CoPt3Fe12 in P4/mmm by GGA-PBEsol → enthalpy of formation 0.0 eV per atom
Pd4CoIr7 in C2, No. 5 by MACE-MPA-0 (machine-learned potential) → Hill shear modulus 127.8 GPa, polycrystalline Young's modulus (Hill) 331.4 GPa, Poisson's ratio (Hill) 0.296, longitudinal sound speed in the polycrystalline material 5.010 km/s, speed of sound (shear waves, polycrystal) 2.696 km/s, Debye temperature Θ_D from the average sound velocity 368.4 K
Ag2FeCuP2O8 in P-4, No. 81, on the lattice of Ag2FeCuAs2O8 by r²SCAN → elastic stiffness c13 35.73 GPa, elastic stiffness c33 34.41 GPa, elastic stiffness c44 24.47 GPa, maximum spin magnetic moment on a single atom 3.655 μ_B, Poisson's ratio (Hill) 0.278, longitudinal sound speed in the polycrystalline material 4.244 km/s
CePtSi in I4_1md, No. 109, at 3 GPa by r²SCAN → D(E) averaged from about 0.2 eV below to about 0.2 eV above E_F 1.466 states/eV per atom
CdHg4Se3STe in C222_1, No. 20, -2% biaxial strain in the (010) plane by PET-MAD-S 1.6 (machine-learned potential) → V/N 30 Å³ per atom
anatase titania in I4_1/amd, No. 141, -1.5% uniaxial strain along [100], other dimensions held by HSE06+BSE → binding energy of the first direct exciton 0.363 eV, excitation energy of the lowest-lying bright excitonic state 3.732 eV, photon energy at which the absorption coefficient reaches 10 μm⁻¹ 3.590 eV, reflectance (589 nm) 19.02 %, index of refraction at 589 nm 2.547; vs experimental value: TiO2 (I41/amd): exciton binding 0.18 eV (for the direct exciton, relative to the direct gap, at 20 K, by photoemission and ellipsometry, on an n-doped single crystal); unstrained TiO2 (anatase, I41/amd): refractive index 2.54 (at 589 nm, mean of principal indices)
SbNiO3 in Pnma, No. 62 by HSE (remark: not the ground state) → calculated band gap E_g 0.0 eV
ZrNbC in P-3m1, No. 164, at 5 GPa by HSE → calculated band gap E_g 0.0 eV
C51H33Cl3O4S4 in P1, No. 1 by evGW0@r2SCAN → calculated band gap E_g 5.1 eV
La3Zn2Sn2 in Immm, No. 71 by GGA-PBEsol → D(E) averaged from about 0.2 eV below to about 0.2 eV above E_F 0.903 states/eV per atom
ditantalum carbide (Ta2C) in Pnma, No. 62, on the lattice of Mo2C by GGA-PBEsol → reflectance (589 nm) 47.63 %, index of refraction at 589 nm 3.584, imaginary refractive index (589 nm) 2.522, index of refraction at 193 nm 2.219, imaginary refractive index (193 nm) 2.121
C10F8 in P2_1/c, No. 14, +2.4% uniaxial strain along [010], other dimensions held by rVV10 → mean NN distance 1.359 angstrom, distance from carbon to the closest atom in its first coordination shell 1.344 angstrom, first-shell C bond distance (max.) 1.447 angstrom
brannerite-type zinc metavanadate, +2% uniaxial strain along [001], other dimensions held by HSE → calculated minimum direct energy gap 3.722 eV, harmonic mean of the directional hole effective masses 1.243 m_0; vs experimental value: unstrained ZnV2O6 (C2/m): smallest direct gap 2.6 eV (powder, diffuse reflectance)
BaVS3 in Cmc21 by OFR2 → net spin moment 0.1 μB/atom
LuGaSn2 in P4/nmm by rev-vdW-DF2 → calculated band gap E_g 0.0 eV
CsHSb2MoO9 in P21/c by GGA-PBEsol (remark: without LO-TO splitting) → top zone-centre optical mode 2699 cm⁻¹
TiCu2Al in P4/mmm, No. 123 by HSE → D(E) averaged from about 0.2 eV below to about 0.2 eV above E_F 0.377 states/eV per atom, spin polarisation in the vicinity of the Fermi level 3.92 %, Hill shear modulus 78.32 GPa, polycrystalline Young's modulus (Hill) 194.4 GPa, elastic stiffness c11 217.8 GPa, elastic stiffness c13 90.78 GPa
AgSbS2 in Pnma, +0.5% biaxial strain in the (010) plane by HSE → electron effective mass m* 0.36 m_0
PtSnMoS6 in P3m1, No. 156 by vdW-DF-C09 → D(E) averaged from about 0.2 eV below to about 0.2 eV above E_F 0.186 states/eV per atom
HfTi2C in Cmmm by r²SCAN → V/N 16 Å³ per atom
LiLa2AgO2S2 in P-4m2 by HSE → unit-cell parameter a 4.036 angstrom, lattice constant c 8.931 angstrom, calculated density 5.579 g/cm³, mean NN distance 2.464 angstrom
HgCdSTe in R3m, -2% biaxial strain in the (0001) plane by SG4 → elastic strain energy 6.054 meV per atom, average in-plane stress (tensile positive) -1.582 GPa
RbBeP in P6_3/mmc, No. 194 by GGA-PBEsol → elastic stiffness c33 86.50 GPa, elastic stiffness c44 21.45 GPa, Poisson's ratio (Hill) 0.201, longitudinal sound speed in the polycrystalline material 5.401 km/s, speed of sound (shear waves, polycrystal) 3.306 km/s, Debye temperature Θ_D from the average sound velocity 388.5 K
Be2SnGeSb4 in I-4 by MACE-MPA-0 (machine-learned potential) → bulk elastic modulus 59 GPa
Li2Al2SeS3 in Amm2, No. 38, P1 order with 50% unlike pairs by SG4 (remark: doubtful: it includes the strain energy of another functional's geometry) → energy difference ΔE with respect to the C2 ordered configuration 122.9 meV per atom
Y3NiCd2 in P-3m1, No. 164 by r²SCAN → calculated density 6.422 g/cm³, mean NN distance 3.083 angstrom, unit-cell parameter a 5.095 angstrom, lattice constant c 6.330 angstrom, average Ni-site bond length (8 nearest neighbors) 3.101 angstrom
WGaP in C2, No. 5 by MACE-MPA-0 (machine-learned potential) → bulk elastic modulus 168 GPa
YNiIn5 in P4/mmm, No. 123 by DFT-LDA → D(E) averaged from about 0.2 eV below to about 0.2 eV above E_F 0.464 states/eV per atom
Zn4S2SeTe in P3m1 by PET-MAD-S 1.6 (machine-learned potential) → bulk elastic modulus 63 GPa
BaZrAs2 in P6_3/mmc, No. 194, +0.5% biaxial strain in the (10-10) plane by HSE → D(E) averaged from about 0.2 eV below to about 0.2 eV above E_F 0.101 states/eV per atom
SnGeBi4Te8 in Cm, No. 8, +3% uniaxial strain along [010] by MACE-MPA-0+D3(BJ) (machine-learned potential) → V/N 33 Å³ per atom
TiBr2Cl in Amm2, No. 38, +1% biaxial strain in the (100) plane by DFT-LDA → calculated band gap E_g 0.2 eV